DFT results

When chalcopyrite LiGaTe₂ is calculated with HSE06, the computed least direct gap is 2.57 eV and the computed band gap with spin-orbit coupling is 2.23 eV. In experiments on it, the band gap is 2.41 eV.